Computed values

* NiCo2RuSi8 (R3m): DFT-PBE lattice constant a 3.808 Å, lattice constant c 38.67 Å, density 5.153 g/cm³, mean distance to the nearest neighbour 2.317 Å, shortest distance from Ru to its first shell of neighbours 2.404 Å, longest distance from Ru to its first shell of neighbours 2.566 Å
* Au2PdInSn4 (P2/m): PET-OMat-S (machine-learned potential) (remark: without LO-TO splitting) highest zone-center phonon frequency 179 cm⁻¹
* Nb2Ta2CN3 (I4/mmm), 5 GPa: DFT-r2SCAN volume 10.7 Å³ per atom
* AlInP2 (P-4m2): DFT-PBE calculated smallest direct gap 1.571 eV [experimental value: Al0.5In0.5P (alloy, F-43m): smallest direct gap = 2.61 eV (film, 6e+17 carriers per cm³, p-type cladding layer in laser structure, photoreflectance)]
* ZnGeSi2N4 (I-4), under uniaxial strain of -3% in the [001] direction, other dimensions fixed: MACE-MPA-0 (machine-learned potential) energy relative to the unstrained cell 6.053 meV/atom, uniaxial stress, positive in tension -5.663 GPa
* TiHfSi2 (P2_1/m): DFT-PBEsol density of states within about 0.2 eV of the Fermi level 0.285 states/eV per atom
* BN (Fmm2): rev-vdW-DF2 volume 8.9 Å³ per atom [experimental value: BN (F-43m): volume = 5.91 Å³/atom (diffraction)]
* SnPb3S4 (P4/mmm), under biaxial strain of +1.6% in the (110) plane: optB88-vdW (remark: doubtful: the gap is so narrow that the bands may be crossed or inverted) calculated band gap 0.14 eV
* ZrHfSi2O8 (I-4m2), under biaxial strain of -1.5% in the (001) plane: DFT-PBEsol calculated smallest direct gap 5.349 eV
* NbZr2O6 (Immm): SevenNet-0 (machine-learned potential) formation energy -2.96 eV per atom
* Ga2AlAs2Sb (P3m1): DFT-r2SCAN (remark: doubtful: the gap is so narrow that the bands may be inverted) mean electron effective mass 0.06 electron masses
* ZrMoSi4 (P2), +1.6% biaxial strain in the (010) plane: MACE-MPA-0 (machine-learned potential) volume 15.3 Å³ per atom
* CrTaCN (P3m1), with the lattice vectors of TaMoCN: DFT-PBEsol density of states within about 0.2 eV of the Fermi level 0.506 states/eV per atom, mean Fermi velocity 2.295 10⁵ m/s
* GaIn2NAs2 (P3m1): DFT-PBE density of states within about 0.2 eV of the Fermi level 0.113 states/eV per atom
* rhombohedral TiBaO3, under biaxial strain of +2.4% in the (0001) plane: PET-OMat-S+D3(BJ) (machine-learned potential) energy relative to the unstrained cell 13.07 meV/atom, mean in-plane stress, positive in tension 6.231 GPa
* MgZn3O4 (Cm), +1.2% biaxial strain in the (100) plane: rigid-ion Morse (force field) lowest optical phonon at the zone centre (negative if imaginary) 116.5 cm⁻¹
* Ru2Cl5Br (Amm2), under biaxial strain of +1.5% in the (001) plane: rev-vdW-DF2 volume 23.4 Å³ per atom
* SiSn (P-3m1): GFN1-xTB (tight binding) elastic constant C44 11.01 GPa
* 4H-ZnS, under biaxial strain of +1.6% in the (0001) plane: PET-OMat-S+D3(BJ) (machine-learned potential) energy relative to the unstrained cell 4.661 meV/atom, mean in-plane stress, positive in tension 2.380 GPa
* Ga4P3F3 (C2): PET-MAD-S 1.6 (machine-learned potential) (remark: without LO-TO splitting) highest zone-center phonon frequency 454 cm⁻¹
* VWS4 (P-3m1): DFT-r2SCAN (remark: doubtful: it includes the strain energy of another functional's geometry) formation energy -0.98 eV per atom
* Hf3ZrO8 (Amm2), -1.6% uniaxial strain along [100]: DFT-PBEsol volume 10.9 Å³ per atom
* ZrGeO4 (P2_1/m): rigid-ion Morse (force field) (remark: doubtful: it relaxed to a cell whose proportions differ from the given one's by over 8%) shear modulus (Hill average) 57.41 GPa, Young's modulus (Hill average) 152.8 GPa, Poisson's ratio (Hill average) 0.331, longitudinal speed of sound in a polycrystal 6.566 km/s, transverse speed of sound in a polycrystal 3.300 km/s, elastic Debye temperature 481.8 K
* AlN, under biaxial strain of -0.5% in the (0001) plane: MEAM (force field) energy relative to the unstrained cell 0.590 meV/atom, mean in-plane stress, positive in tension -1.828 GPa
* HfTi7N8 (P2/m), -0.5% biaxial strain in the (100) plane: DFT-PBEsol calculated band gap 0.00 eV
* baddeleyite TiO2, 4 GPa: DFT-PBEsol mean electron effective mass 1.62 electron masses [experimental value: TiO2 (anatase, I41/amd) at ambient pressure: electron mass = 1 m_e (single crystal)]
* TiN: DFT-PBEsol lattice constant a 4.205 Å, density 5.529 g/cm³, mean distance to the nearest neighbour 2.102 Å, shortest distance from Ti to its first shell of neighbours 2.102 Å, longest distance from Ti to its first shell of neighbours 2.102 Å [experimental value: a = 4.23 Å, density = 5.4 g/cm³ (cubic (fcc))]
* CuPAsI (Pmm2): PBEsol+SOC (remark: doubtful: it includes the strain energy of another functional's geometry) formation energy 0.32 eV per atom
* fluorite-type NiSi2: revPBE density of states within about 0.2 eV of the Fermi level 0.297 states/eV per atom, mean Fermi velocity 6.786 10⁵ m/s
* Zn2NiMnTe4 (Pmm2), under biaxial strain of -2% in the (001) plane: DFT-PBE (remark: doubtful: the k-mesh, or the interpolation on it, may be too coarse) net magnetic moment 0.42 μB per atom
* antifluorite Mg2Sn (Fm-3m), at 2 GPa: DFT-r2SCAN calculated band gap 0.25 eV [experimental value: Mg2Sn (antifluorite, Fm-3m) at ambient pressure: band gap = 0.21 eV (298 K)]
* W2NbS5Se, two-dimensional (2D) nanosheet, -1.5% uniaxial strain along the shortest lattice vector: rev-vdW-DF2 (remark: doubtful) work function 5.81 eV